## ZnTlP in P2₁3
r2SCAN meta-GGA results
net magnetization: 0.00 Bohr magnetons per atom

## lead bismuth oxyiodide in P4/mmm
HSE06 hybrid DFT results
computed energy band gap: 1.81 eV
expt.: PbBiO2I (alloy, I4/mmm): band gap = 2.2 eV (absorption edge in diffuse reflectance at ambient pressure)

## cubic CsHgCl₃ in Pm3̄m
r2SCAN meta-GGA results
mean atomic volume: 30.2 Å3/atom
expt.: volume = 32.20 Å³/atom (diffraction)

## CaNi₄Si₄ in I4/m
a learned potential, which relaxed it where DFT didn't results
volume from machine-learning force field relaxation without DFT refinement: 14.20 Å3/atom
formation energy after relaxation with a machine-learned potential only: -0.455 eV atom⁻¹
MLIP E_hull (MLIP-relaxed structure): 99 meV atom⁻¹